First-principles data

Crystal; Symmetry; System; measured; Method; Remark; Result
perovskite MgGeO3; -; (0 0 1) slab, 9.9 Å film; -; LDA; -; electron affinity χ 5.17 eV
La3Al11; C2/m, No. 12; -; -; r2SCAN; -; "unit-cell parameter a 13.86 angstrom; b 10.07 angstrom; c-axis lattice parameter 4.430 angstrom"
AgCuAl6; P4/mmm, No. 123; iron atom occupying a copper lattice site (Fe_Cu), 1 in 4; -; LDA; -; ΔE_sub -0.38 eV
In5P4As; Imm2, No. 44; (1 0 0) slab, 4.2 Å film; -; HSE06@PBE; -; calculated band gap 2.37 eV
stibiocolumbite (SbNbO4); -; -; a = 5.557, b = 4.932, c = 11.795 Å (diffraction, on the paper's own axes); r2SCAN; -; "unit-cell parameter a 5.566 angstrom; b 4.937 angstrom; c-axis lattice parameter 11.91 angstrom"
rock-salt AgCl; -; (0 0 1) slab, 11.2 Å film; AgCl (Fm-3m): electron affinity 3 eV; HSE06; -; electron affinity χ 3.99 eV
epsilon-InSe; -; sheet, 3 layers; -; PBE+D3(BJ); -; cleavage energy 0.31 J/m^2
ZnCd3Te4; P-43m, No. 215; -; -; LDA; doubtful; "mean electronic dielectric constant ε∞ 9.685; isotropically averaged refractive index n(λ → ∞) 3.112"
Li2VAlO4; Pmmn, No. 59; (1 0 0) slab, 4.0 Å film; -; r2SCAN+D3(BJ); -; largest local spin magnetic moment μ_spin 1.445 μB
HfZrN2; P-3m1, No. 164; neutral nitrogen self-interstitial (N_i), 32-atom cell, from the pure elements; -; PBE; doubtful: it includes the strain energy of another functional's geometry; defect formation enthalpy ΔHf 3.59 eV
PbBr2; P3m1, No. 156; neutral bromine-site vacancy (V_Br) (site 2 of 6), 36-atom cell; -; rVV10; doubtful: the moment doesn't fit the electron count, so bands are partly filled on this k-mesh; "total spin moment ms of the cell 0.778 μB; largest local spin magnetic moment μ_spin 0.085 μB"
Ca3Au; Pnma, No. 62; -; -; PBE; -; calculated band gap 0.00 eV
CoMnP2; Pmn21; -; -; PET-OMat-S (machine-learned potential); -; "G_VRH 106.5 GPa; Young's modulus (Voigt–Reuss–Hill average) 264.8 GPa; νH 0.244; longitudinal wave velocity of the polycrystalline aggregate 7.048 km/s; polycrystalline shear wave velocity 4.103 km/s; Debye temperature from elastic wave velocities 599.7 K"
NaBiS2; Fdd2; (010) surface, 5.8 Å film; NaBiS2 (alloy, Fm-3m): band gap 1.4 eV (nanostructure, optical absorption); PBE; -; calculated min. direct gap 1.024 eV
Sn3GeO8; Immm, No. 71; neutral oxygen-site vacancy (V_O) (site 3 of 3), 24-atom cell, from the pure elements; -; rSCAN; doubtful: it includes the strain energy of another functional's geometry; defect formation enthalpy ΔHf 4.41 eV
C; R-3, No. 148; (10-11) slab, 10.2 Å film, hydrogen-capped; -; PBE; -; valence band maximum below the vacuum level 4.07 eV